According to PBEsol, Cs3BrCl2 (space group Cmcm) has an average electronic part of the relative permittivity of 2.575 and a mean long-wavelength refractive index of 1.605.
At the PBEsol level, Al3BP3As (space group Pmm2) (remark: doubtful) shows an average electronic part of the relative permittivity of 9.879, a lattice thermal conductivity (κ$_{xx}$ + κ$_{yy}$ + κ$_{zz}$)/3 at 300 K of 29.76 W m-1 K-1, an average lattice thermal conductivity of the isotopically pure crystal at 300 K of 29.87 W m-1 K-1 and a mean long-wavelength refractive index of 3.143.
At the PBEsol level, tetragonal Cu1 O1 Rb1 (space group I4/mmm) (remark: doubtful) shows an average electronic part of the relative permittivity of 3.889 and a mean long-wavelength refractive index of 1.972.
At the SG4 level, rhombohedral Cl6 Cs1 In1 K2 (space group R3) (+2% biaxial strain in the (0001) plane, other dimensions held) shows an average electronic part of the relative permittivity of 2.439, a mean long-wavelength refractive index of 1.562 and a signed birefringence (n$_ε$ − n$_ω$) of -0.008.
At the r2SCAN level, hexagonal lithium iodide (space group P6$_3$/mmc) shows an average electronic part of the relative permittivity of 3.172, a mean long-wavelength refractive index of 1.781 and a signed birefringence (n$_ε$ − n$_ω$) of 0.097. Experimentally, LiI (Fm-3m) has a refractive index of 1.955 (at 589.3 nm). Experimentally, LiI (phase not stated) has an electronic permittivity of 3.8 (from n squared).
At the r2SCAN+D3(BJ)-ATM level, monoclinic Li1 Nb2 O8 Ta1 (space group Cm) shows an average electronic part of the relative permittivity of 4.417 and a mean long-wavelength refractive index of 2.102.
At the PBEsol level, tetragonal As4 Be1 Ge2 Zn1 (space group I$\bar{4}$) (remark: doubtful) shows an average electronic part of the relative permittivity of 14.59 and a mean long-wavelength refractive index of 3.820.
At the PBEsol level, Li2GeSe2Te (space group Imm2) (remark: doubtful) shows an average electronic part of the relative permittivity of 6.800 and a mean long-wavelength refractive index of 2.608.